Simulation summary

| compound | space group | system | experiment | functional | remark | result |
|---|---|---|---|---|---|---|
| ScNbInC | P63mc | - | - | DFT-PBE | - | calculated band gap 0.00 eV |
| B27 iron monoboride | - | V$_{\mathrm{Fe}}^{0}$ center, Fe-rich environment, 32 atoms per supercell | - | MACE-MPA-0 (machine-learned potential) | - | formation energy 1.61 eV |
| Mg$_{4}$SnSiO$_{8}$ | F-43m, #216 | - | - | DFT-PBEsol | - | electron effective mass 0.33 electron masses |
| delta-GaSe | P63mc | sheet, 1 layer | GaSe (P63mc): band gap 2.3 eV (film, 3 layers, 77 K, scanning tunnelling spectroscopy) | HSE06@PBE | - | calculated smallest direct gap 2.943 eV |
| AgIr | P4/mmm | - | - | DFT-PBE | - | volume 16.1 Å³ per atom |
| TiCo$_{4}$Al | F-43m, #216 | - | - | DFT (LDA) | - | density of states within about 0.4 eV of the Fermi level 1.283 states/eV per atom |
| tiemannite (mercury(II) selenide) | - | - | shear modulus 14.8 GPa (isotropic average of measured elastic constants), C11 61 GPa (300 K), C12 43.07 GPa (300 K, 10 MHz ultrasonic pulse-echo), C44 23.07 GPa (0 K, 10 MHz ultrasonic pulse-echo), Poisson's ratio 0.361 (isotropic average of measured elastic constants) | PET-OMat-S (machine-learned potential) | - | shear modulus (Hill average) 14.75 GPa; Young's modulus (Hill average) 39.34 GPa; elastic constant C11 50.12 GPa; elastic constant C12 34.05 GPa; elastic constant C44 22.14 GPa; Poisson's ratio (Hill average) 0.334 |
| ScZnInO$_{4}$ | R3m, #160 | V$_{\mathrm{In}}^{0}$ center, periodic cell with 28 atoms | - | vdW-DF-C09 | - | net spin moment of the cell 2.999 μB; largest spin moment on one atom 0.570 μB |
| aluminum(III) oxide (Al$_{2}$O$_{3}$) | R-3, #148 | (11-20) surface plane, 4.8 Å slab | bulk Al2O3 (α (sapphire), R-3c): band gap 8.8 eV | DFT-r2SCAN | - | calculated smallest direct gap 4.260 eV |
| Cd$_{2}$HfZrO$_{6}$ | R3, #146 | Zr$_{\mathrm{Cd}}^{0}$ center (site 2 of 2), periodic cell with 30 atoms | - | DFT-PBE | - | mean outward shift of the defect site's first shell of neighbours -0.395 Å; largest shift of a host atom 0.595 Å |
| ordered W$_{0.25}$Mo$_{0.75}$O$_{3}$ | Amm2, #38 | 2D sheet, layer number N = 1 | - | DFT-HSE06 | doubtful | ionization energy 9.08 eV |
| (100) IrCo$_{4}$ surface | C2/m, #12 | 7.3 Å slab | - | DFT-PBE | - | work function 4.54 eV |
| (100) In$_{3}$PAs$_{2}$ surface | C2, #5 | 6.3 Å slab | bulk In3PAs2 (alloy, F-43m): band gap 0.7 eV (0 K, transmission edge and photoluminescence) | DFT (LDA) | - | calculated band gap 0.28 eV |
| Fe$_{3}$Cu$_{3}$Al$_{2}$ | R-3m, #166 | - | - | DFT-PBEsol | - | lattice constant a 4.070 Å; lattice constant c 19.77 Å |
| MoSeTe | P6$_{3}$mc, #186 | 2D sheet, layer number N = 1 | - | DFT-r2SCAN | - | calculated band gap 1.48 eV |
| (110) RuNiGe$_{2}$ surface | P4/mmm, #123 | 8.5 Å slab | - | PET-OMat-S (machine-learned potential) | - | surface energy 0.68 J/m² |
| Hf2NP | R-3m | C substituting for N, 25% C | - | DFT-PBE | - | lattice constant a 3.408 Å; lattice constant c 17.67 Å; mean distance from the doped site to its 6 nearest neighbours 2.300 Å; change in volume per atom 0.780 % |
| (10-10) CoNi$_{2}$Si$_{6}$ surface | P-3m1, #164 | 6.6 Å slab | - | DFT-PBE | - | density of states within about 0.2 eV of the Fermi level 0.542 states/eV per atom |
| WMoGeSi$_{3}$ | P4mm, #99 | - | - | PW91 | - | density of states within about 0.2 eV of the Fermi level 0.110 states/eV per atom |
| beta-InSe | P63/mmc | sheet, 1 layer | InSe (layered, R3m): electron affinity 4.45 eV (few layers) | PBE+D3 | - | electron affinity 4.39 eV |
| β-platinous iodide | P2$_{1}$/c, #14 | - | PtI2 (phase not stated): formation enthalpy -16.7 kJ/mol (298 K) | optB88-vdW | - | formation energy -0.40 eV per atom |
| LaYNb$_{2}$O$_{8}$ | P2, #3 | - | - | DFT-HSE06 | doubtful: it includes the strain energy of another functional's geometry | energy of mixing from YNbO4 and LaNbO4 in the P2/c structure 13.11 meV/atom |
| hcp elemental magnesium | - | Si$_{\mathrm{Mg}}$ center, 2.78% Si doping | - | DFT (LDA) | - | density of states within about 0.4 eV of the Fermi level 0.338 states/eV per atom |
| GeBi2Te4 | R3m | - | GeBi2Te4 (R-3m): band gap 0.18 eV | DFT-HSE06 | - | calculated smallest direct gap 0.481 eV |
| CdAl$_{2}$S$_{2}$O$_{2}$ | Imma, #74 | - | - | DFT (LDA) | - | hole mass (harmonic mean over directions) 0.539 m_e |
| Ga3AlN2P2 | Cm | neutral Ga vacancy (next to 2 N), 32-atom cell | - | DFT-PBEsol | doubtful: the moment doesn't fit the electron count, so bands are partly filled on this k-mesh | net spin moment of the cell 0.656 μB; largest spin moment on one atom 0.117 μB |
| (0001) hcp elemental lead surface | - | 8.8 Å slab | - | DFT-PBEsol | - | density of states within about 0.2 eV of the Fermi level 0.938 states/eV per atom |
| B2 AgSc | Pm-3m | (110) surface, 14.4 Å film | - | WC | - | work function 3.12 eV |
| Zr$_{8}$S$_{12}$Te$_{3}$Se | - | 2D sheet | - | DFT-HSE06 | - | ionization energy 5.50 eV |
| SnBiSbTe4 | C2/m | - | - | r²SCAN+rVV10 | - | lattice constant a 7.583 Å; lattice constant b 4.380 Å; lattice constant c 28.18 Å |
| SnPtS$_{2}$Se$_{2}$ | P3m1, #156 | Bi$_{\mathrm{Se}}$ center (site 1 of 4), 1 out of 12 | - | PET-OMat-S+D3(BJ) (machine-learned potential) | - | substitution energy 0.76 eV |
| (11-20) In$_{4}$AlP$_{3}$Sb$_{2}$ surface | R3m, #160 | 4.3 Å slab | - | DFT (LDA) | - | electron affinity 3.84 eV |